{"formula": "Hf3Nb4N7", "sg": "R-3m", "case": "at 6 GPa", "xc": "r2SCAN meta-GGA", "unit cell dimension a [angstrom]": 3.138, "c-axis length [angstrom]": 53.44, "crystal density [g/cc]": 10.99, "average nearest-neighbor distance [angstrom]": 2.205, "average distance from the Hf site to its 6 nearest neighbors [angstrom]": 2.223}
{"formula": "HfPd", "sg": "P4/nmm", "xc": "r2SCAN meta-GGA", "unit cell dimension a [angstrom]": 3.402, "c-axis length [angstrom]": 6.279, "crystal density [g/cc]": 13.02, "average nearest-neighbor distance [angstrom]": 2.749, "shortest center-to-vertex distance in the Hf coordination polyhedron [angstrom]": 2.749, "longest center-to-vertex distance in the Hf coordination polyhedron [angstrom]": 3.402}
{"formula": "WTa₂Al₈", "sg": "C2/m", "case": "-1% strain applied along the [001] axis", "xc": "r2SCAN meta-GGA", "unit cell dimension a [angstrom]": 9.296, "lattice parameter b [angstrom]": 3.799, "c-axis length [angstrom]": 9.828, "crystal density [g/cc]": 7.450, "average nearest-neighbor distance [angstrom]": 2.678, "shortest center-to-vertex distance in the Al coordination polyhedron [angstrom]": 2.661}
{"formula": "Sr₂PdO₃", "sg": "Immm", "xc": "r2SCAN meta-GGA", "unit cell dimension a [angstrom]": 3.540, "lattice parameter b [angstrom]": 4.005, "c-axis length [angstrom]": 12.82, "crystal density [g/cc]": 6.022, "average nearest-neighbor distance [angstrom]": 2.176, "lab value": "a = 3.544, b = 3.97, c = 12.84 Å (diffraction, on the paper's own axes), density 6.06 g/cm³ (X-ray density, X-ray powder diffraction)"}
{"formula": "Cd₂Al₂Se₃Te₂", "sg": "P-3m1", "case": "-3% (0001) biaxial strain", "xc": "HSE06+D3", "unit cell dimension a [angstrom]": 3.988, "c-axis length [angstrom]": 17.09, "crystal density [g/cc]": 5.437, "average nearest-neighbor distance [angstrom]": 2.525, "shortest center-to-vertex distance in the Al coordination polyhedron [angstrom]": 2.289, "longest center-to-vertex distance in the Al coordination polyhedron [angstrom]": 2.289}
{"formula": "RhCo₆", "sg": "C2/m", "xc": "DFT (PBEsol)", "unit cell dimension a [angstrom]": 10.73, "lattice parameter b [angstrom]": 2.516, "c-axis length [angstrom]": 6.097, "crystal density [g/cc]": 9.886, "average nearest-neighbor distance [angstrom]": 2.433, "β (conventional cell) [°]": 111.3}
{"formula": "TiRuNi₃Al₃", "sg": "Amm2", "case": "-1.6% strain applied along the [100] axis", "xc": "r2SCAN meta-GGA", "unit cell dimension a [angstrom]": 4.086, "lattice parameter b [angstrom]": 8.415, "c-axis length [angstrom]": 5.806, "crystal density [g/cc]": 6.754, "average nearest-neighbor distance [angstrom]": 2.494, "shortest center-to-vertex distance in the Ti coordination polyhedron [angstrom]": 2.508}
{"formula": "Ti₂CrCN₂", "sg": "Fmm2", "case": "external pressure of 8 GPa", "xc": "r2SCAN meta-GGA", "unit cell dimension a [angstrom]": 4.197, "lattice parameter b [angstrom]": 4.198, "c-axis length [angstrom]": 12.54, "crystal density [g/cc]": 5.645, "average nearest-neighbor distance [angstrom]": 2.062, "shortest center-to-vertex distance in the Ti coordination polyhedron [angstrom]": 2.060}
{"formula": "Al3Ga3S6TeSe2", "sg": "Cm", "xc": "HSE06 hybrid DFT", "unit cell dimension a [angstrom]": 12.92, "lattice parameter b [angstrom]": 11.15, "c-axis length [angstrom]": 5.458, "crystal density [g/cc]": 3.574, "average nearest-neighbor distance [angstrom]": 2.321, "β (conventional cell) [°]": 114.8}
{"formula": "Y2Cu2In", "sg": "P4/mbm", "case": "+2.4% uniaxial strain along [110]", "xc": "r2SCAN meta-GGA", "unit cell dimension a [angstrom]": 7.534, "c-axis length [angstrom]": 3.751, "crystal density [g/cc]": 6.550, "average nearest-neighbor distance [angstrom]": 2.767, "shortest center-to-vertex distance in the Y coordination polyhedron [angstrom]": 2.882, "longest center-to-vertex distance in the Y coordination polyhedron [angstrom]": 2.928}
{"formula": "SnW₂S₈", "sg": "P-3m1", "xc": "rev-vdW-DF2", "unit cell dimension a [angstrom]": 7.161, "c-axis length [angstrom]": 6.532, "crystal density [g/cc]": 4.253, "average nearest-neighbor distance [angstrom]": 2.234}
{"formula": "Ba₂HfOS₃", "sg": "Immm", "case": "-0.5% (001) biaxial strain", "xc": "HSE06 hybrid DFT", "unit cell dimension a [angstrom]": 4.094, "lattice parameter b [angstrom]": 5.000, "c-axis length [angstrom]": 16.27, "crystal density [g/cc]": 5.638, "average nearest-neighbor distance [angstrom]": 2.581, "shortest center-to-vertex distance in the O coordination polyhedron [angstrom]": 2.047}
{"formula": "AgIn5", "sg": "P4/mmm", "xc": "DFT (PBEsol)", "unit cell dimension a [angstrom]": 3.242, "c-axis length [angstrom]": 13.51, "crystal density [g/cc]": 7.975, "average nearest-neighbor distance [angstrom]": 3.111}
{"formula": "Al₂GeSe", "sg": "I-42d", "case": "-2.4% (001) biaxial strain", "xc": "HSE06 hybrid DFT", "unit cell dimension a [angstrom]": 5.588, "c-axis length [angstrom]": 11.83, "crystal density [g/cc]": 3.695, "average nearest-neighbor distance [angstrom]": 2.443, "shortest center-to-vertex distance in the Ge coordination polyhedron [angstrom]": 2.417, "longest center-to-vertex distance in the Ge coordination polyhedron [angstrom]": 2.417}
{"formula": "Cd₂GeSe₄", "sg": "C2", "xc": "r2SCAN meta-GGA", "unit cell dimension a [angstrom]": 8.137, "lattice parameter b [angstrom]": 11.50, "c-axis length [angstrom]": 5.754, "crystal density [g/cc]": 5.350, "average nearest-neighbor distance [angstrom]": 2.463}
{"formula": "TiAlMo12", "sg": "P2/m", "case": "at 12 GPa", "xc": "r2SCAN meta-GGA", "unit cell dimension a [angstrom]": 6.778, "lattice parameter b [angstrom]": 4.376, "c-axis length [angstrom]": 7.581, "crystal density [g/cc]": 9.762, "average nearest-neighbor distance [angstrom]": 2.639, "shortest center-to-vertex distance in the Mo coordination polyhedron [angstrom]": 2.621}
{"formula": "ordered Ba₀.₅Ca₀.₅MgBi₂", "sg": "Imma", "xc": "r2SCAN meta-GGA", "unit cell dimension a [angstrom]": 6.544, "lattice parameter b [angstrom]": 6.596, "c-axis length [angstrom]": 24.18, "crystal density [g/cc]": 6.757, "average nearest-neighbor distance [angstrom]": 3.149}
{"formula": "In₇N₂PAs₄", "sg": "Imm2", "case": "external pressure of 3 GPa", "xc": "r2SCAN meta-GGA", "unit cell dimension a [angstrom]": 4.049, "lattice parameter b [angstrom]": 4.050, "c-axis length [angstrom]": 39.14, "crystal density [g/cc]": 6.016, "average nearest-neighbor distance [angstrom]": 2.424, "shortest center-to-vertex distance in the As coordination polyhedron [angstrom]": 2.564}
{"formula": "V₂Pt₃", "sg": "Immm", "case": "-3% (100) biaxial strain", "xc": "r2SCAN meta-GGA", "unit cell dimension a [angstrom]": 2.770, "lattice parameter b [angstrom]": 3.711, "c-axis length [angstrom]": 13.41, "crystal density [g/cc]": 16.55, "average nearest-neighbor distance [angstrom]": 2.622, "shortest center-to-vertex distance in the Pt coordination polyhedron [angstrom]": 2.621}
{"formula": "Ca₂CuF₈", "sg": "C2/m", "case": "+2% (010) biaxial strain", "xc": "r2SCAN meta-GGA", "unit cell dimension a [angstrom]": 9.670, "lattice parameter b [angstrom]": 7.123, "c-axis length [angstrom]": 4.528, "crystal density [g/cc]": 3.353, "average nearest-neighbor distance [angstrom]": 1.988, "shortest center-to-vertex distance in the Ca coordination polyhedron [angstrom]": 2.261}
{"formula": "Pd₂Au₃AgIn₃", "sg": "P-62m", "case": "external pressure of 2.5 GPa", "xc": "r2SCAN meta-GGA", "unit cell dimension a [angstrom]": 7.872, "c-axis length [angstrom]": 2.988, "crystal density [g/cc]": 13.01, "average nearest-neighbor distance [angstrom]": 2.814, "shortest center-to-vertex distance in the Ag coordination polyhedron [angstrom]": 2.780, "longest center-to-vertex distance in the Ag coordination polyhedron [angstrom]": 2.988}
{"formula": "MgCu₄Sn", "sg": "F-43m", "xc": "r2SCAN meta-GGA", "unit cell dimension a [angstrom]": 6.992, "crystal density [g/cc]": 7.718, "average nearest-neighbor distance [angstrom]": 2.607, "shortest center-to-vertex distance in the Cu coordination polyhedron [angstrom]": 2.461, "longest center-to-vertex distance in the Cu coordination polyhedron [angstrom]": 2.483, "lab value": "a = 7.044 Å (cubic, ordered Cu2Mg (C15) type, X-ray diffraction)"}
{"formula": "Ni₄InSn₂Sb", "sg": "Pmm2", "xc": "DFT (PBEsol)", "unit cell dimension a [angstrom]": 3.378, "lattice parameter b [angstrom]": 3.957, "c-axis length [angstrom]": 9.558, "crystal density [g/cc]": 9.211, "average nearest-neighbor distance [angstrom]": 2.570}
{"formula": "Pd₅AuBi₄", "sg": "Immm", "case": "external pressure of 8 GPa", "xc": "r2SCAN meta-GGA", "unit cell dimension a [angstrom]": 3.784, "lattice parameter b [angstrom]": 8.680, "c-axis length [angstrom]": 12.15, "crystal density [g/cc]": 13.02, "average nearest-neighbor distance [angstrom]": 2.763, "shortest center-to-vertex distance in the Pd coordination polyhedron [angstrom]": 2.705}